Computed values

| formula | symmetry | system | method | remark | result | experimental value |
|---|---|---|---|---|---|---|
| Ca2MgMoO6 | No. 14 | - | first-order quasi-harmonic phonons in HSE06 (with r2SCAN's k-mesh correction) | - | quasi-harmonic atomic volume at 300 K (HSE06) 11.63 Å3/atom; fraction of the positive expansion contribution compensated by NTE modes (mode Grüneisen parameter γ_i < 0) at 300 K, calculated with HSE06 0.00 % | - |
| Y3BiTi4O14 | C2/c | - | DFT-PBEsol | - | calculated density 5.73 g cm⁻³; energy above the lowest-energy combination of other phases 24 meV per atom | - |
| Li12Mo5PoO24 | No. 1 | - | DFT-HSE06 | - | net magnetization 0.00 μB per atom | - |
| Li4La2BeSiO8 | No. 111 | - | DFT-HSE06 | - | volume 10.6 Å3/atom | - |
| Ba2BeSb2(210) | No. 72 | - | r2SCAN+rVV10 | - | surface energy γ 0.56 J/m^2 | - |
| Mn3PdO8·4H2O | No. 2 | - | r2SCAN+rVV10 | - | largest local moment 2.52 Bohr magnetons; μ_0M_s 0.00 T; energy by which FM order is favored over the best competing order -19 meV per magnetic atom | - |
| Si2OTeF4 | Cmcm | - | r2SCAN+rVV10 | - | modulus of rigidity (G) 11 GPa; Young's modulus E 27 GPa | - |
| Ca7SnNb8F48 | Cm | - | DFT-r2SCAN | - | calculated density 2.83 g cm⁻³; energy above the lowest-energy combination of other phases 53 meV per atom; energy of cohesion 5.26 eV per atom | - |
| YbB4 | No. 127 | - | DFT-r2SCAN | - | volume 10.1 Å3/atom | - |
| CrTaO4 | No. 109 | - | r2SCAN+U | - | modulus of rigidity (G) 115 GPa; Young's modulus E 296 GPa | CrTaO4 (alloy, P42/mnm): shear modulus = 107 GPa, Young's modulus = 268 GPa |
| CaBeAlPN4 | P31 | (10-10) surface | DFT-r2SCAN | - | surface energy γ 2.07 J/m^2 | - |
| NaBiS2 | No. 166 | - | r2SCAN+rVV10 | - | bulk modulus B 47 GPa | - |
| CsKAl6O4N4 | I-42d | - | r2SCAN+rVV10 | - | bulk modulus B 127 GPa | - |
| AlB2-type VB2 | P6/mmm | - | DFT-r2SCAN | - | energy above the lowest-energy combination of other phases -61 meV per atom; electronic DOS g(E_F) 0.39 per eV per atom | - |
| CuZn2AlTe4 | No. 121 | - | r2SCAN+rVV10 | - | calculated density 5.51 g cm⁻³; energy above the lowest-energy combination of other phases 0 meV per atom; energy of cohesion 3.12 eV per atom | - |
| SrGa2S4 | Fddd | - | the study of doping limits (r2SCAN+rVV10, against HSE06's band edges) | - | p-type doping limit above the VBM 0.08 eV; E_CBM − E_pin for n-type doping 0.50 eV | - |
| K19InSn(CN2)11 | P1 | - | r2SCAN+rVV10 | - | hole self-trapping energy 1.03 eV; single-particle level of the hole polaron measured from the VBM 2.18 eV | - |
| K3Nb6O16 | C2/m | - | DFT-r2SCAN | - | heat of formation -2.80 eV per atom | - |
| La2Mg17O20 | Cmcm | - | r2SCAN+U | - | calculated density 4.07 g cm⁻³; energy above the lowest-energy combination of other phases 44 meV per atom | - |
| NbFe10Co18Ni4Cu2Ga13 | No. 6 | - | DFT-r2SCAN | the magnetic order is undecided | largest local moment 3.10 Bohr magnetons; μ_0M_s 0.00 T; magnitude of the spin polarization at the Fermi level 0.00 %; energy by which FM order is favored over the best competing order -3 meV per magnetic atom | - |
| ZrZn2Al | P4/mmm | (112) surface | DFT-PBEsol | - | surface energy γ 1.97 J/m^2 | - |
| Cu16MgGa6ZrB8S32 | P-4 | - | r2SCANh | - | volume 16.5 Å3/atom | - |
| Sc15Ru8IrPt7Si | Cm | - | DFT-PBEsol | - | calculated density 9.89 g cm⁻³; energy above the lowest-energy combination of other phases 40 meV per atom; electronic DOS g(E_F) 0.24 per eV per atom | - |
| V6CN | No. 2 | - | DFT-r2SCAN | - | heat of formation -0.58 eV per atom | - |
| epsilon-FeSi | No. 198 | - | DFT-r2SCAN | - | modulus of rigidity (G) 135 GPa; Young's modulus E 329 GPa | shear modulus = 116.5 GPa (ultrasonic interferometry with synchrotron X-rays), Young's modulus = 312 GPa (polycrystal, 273 K, flexural resonance) |
| Zn2(NH2)F3 | No. 31 | - | DFT-HSE06 | - | volume 11.8 Å3/atom | - |
| Mg2TlSn2As5 | P1 | - | DFT-r2SCAN | - | modulus of rigidity (G) 24 GPa; Young's modulus E 62 GPa | - |
| CaPbCdF6 | P-3m1 | - | r2SCAN+rVV10 | - | net magnetization 0.00 μB per atom | - |
| Co2Pt3O8 | No. 166 | - | r2SCAN+U | - | largest local moment 2.44 Bohr magnetons; μ_0M_s 0.00 T; energy by which FM order is favored over the best competing order -10 meV per magnetic atom | - |
| Zn20Al19Sb3As20S18 | Cm | - | r2SCANh | - | heat of formation -0.74 eV per atom | - |
| Cu2SnSeS2 | No. 36 | - | DFT-r2SCAN | - | bulk modulus B 69 GPa | - |
| NaAgAl2(CO3)2(OH)4(101) | No. 12 | - | DFT-r2SCAN | - | E_vac − E_VBM 5.37 eV | - |